Calculated properties

## monoclinic TiSiGe(001) slab (P2/c), 8.4 Å film
GGA-PBEsol results
near-Fermi-level density of states (DOS, window half-width ≈ 0.2 eV): 0.693 states/eV per atom

## monoclinic CdHg4Se3Te2 (C2), Bi(Se) defect (site 1 of 3), 1 in 9
r²SCAN+D3(BJ)+SOC results
calculated energy of the lowest unoccupied state relative to the highest occupied state: 0.000 eV

## alpha-GeSe (Pnma), Rh substituting for Ge, 1 in 16
MVS results
remark: doubtful
calculated largest E_g near the Fermi energy: 0.367 eV
measured: undoped GeSe (Pnma): band gap 1.2 eV (optical)

## HfSn2Se6, sheet
HSE06 results
calculated largest E_g near the Fermi energy: 1.165 eV
calculated energy of the lowest unoccupied state relative to the highest occupied state: 1.165 eV

## La2S3 (R-3c)
B3LYP results
calculated energy band gap: 4.07 eV
measured: La2S3 (phase not stated): band gap 2.7 eV

## HfZr2Se3Te3, Br(Te) defect (site 3 of 3) in a sheet, 1 in 9
r²SCAN+SOC results
remark: doubtful
near-Fermi-level density of states (DOS, window half-width ≈ 0.4 eV): 0.255 states/eV per atom

## tetragonal Ir2Pt(100) slab (I4/mmm), 9.6 Å film
MS-B86bl results
remark: doubtful: it includes the strain energy of another functional's geometry
surface energy σ: 2.83 J m-2

## Ti4SnBiN2 (P-6m2), neutral N vacancy, 32-atom cell, from the pure elements
r²SCAN+rVV10 results
ΔE_f: 4.61 eV

## KCl2 (C2/m), (010) surface, 8.6 Å film
TASK results
E_vac − E_CBM: 3.50 eV

## tetragonal Fe6AlSi (P4/mmm), Ge(Si) defect, 1 in 4
PET-OMat-S (machine-learned potential) results
substitution energy: 0.66 eV

## tetragonal Zn4O3S(100) slab (I-42m), 7.2 Å film
vdW-DF2 results
calculated energy band gap: 0.21 eV

## tetragonal Ni8In2P (P4/mmm), As(P) defect, 1 in 4
GGA-PBEsol results
near-Fermi-level density of states (DOS, window half-width ≈ 0.4 eV): 0.869 states/eV per atom

## tetragonal BaMg2Ge2(100) slab (I4/mmm), 6.9 Å film
HSE06 results
remark: doubtful: it includes the strain energy of another functional's geometry
surface energy σ: 0.95 J m-2

## tetragonal AuCu5Ga2 (I4/mmm), Li(Cu) defect (next to 8 Cu and 4 Ga), 1 in 20
r²SCAN results
near-Fermi-level density of states (DOS, window half-width ≈ 0.4 eV): 0.284 states/eV per atom

## triclinic CaGe2O5, C(O) defect (site 1 of 5), 1 in 20
r²SCAN results
substitution energy: 7.51 eV

## monoclinic Ta4Nb2C5(110) slab (C2/m), 4.5 Å film
r²SCAN+SOC results
calculated energy band gap: 0.00 eV